When Tm3ScV4Ge4 (P4mm) is calculated with r²SCAN, the V/N is 19 Å³ per atom.

We ran HSEsol on CsRb5Te3 (Pnma) and found that its V/N is 48 Å³ per atom.

When SrMg5Ge3 (P63/m) is calculated with r²SCAN, the V/N is 22 Å³ per atom.

We ran r²SCAN on YGa3O6 (Pbca) and found that its V/N is 12 Å³ per atom.

When NiCuSi2 (Immm) is calculated with r²SCAN, the V/N is 13 Å³ per atom.

We ran r²SCAN on NiGa2ZrN4 (Pmn21) and found that its V/N is 12 Å³ per atom.

We ran r²SCAN on MgReN3 (P21) and found that its V/N is 18 Å³ per atom.

When Mg4BAsSe4 (Pca21) is calculated with r2SCAN+rVV10, the V/N is 20 Å³ per atom.

When Cu2Ga2O5 (P-1) is calculated with r²SCAN, the V/N is 10 Å³ per atom.

When Ba3Ni3As4 (Imm2) is calculated with r²SCAN, the V/N is 24 Å³ per atom.

We ran r²SCAN on ZnHfRuO6 (Pna21) and found that its V/N is 13 Å³ per atom.

When LuCoC (P42/mmc) is calculated with r²SCAN, the V/N is 14 Å³ per atom.

We ran LDA on PtSe (R-3m) and found that its V/N is 19 Å³ per atom.

We ran r²SCAN on AuTaO4 (P42/mcm) and found that its V/N is 14 Å³ per atom.

As measured, Gd2Ge2O7 (P1) has a volume of 13.02 Å³/atom (diffraction). When Gd2Ge2O7 (P1) is calculated with r²SCAN, the V/N is 13 Å³ per atom.

When BaMn2N2 (I4/mmm) is calculated with r²SCAN, the V/N is 15 Å³ per atom.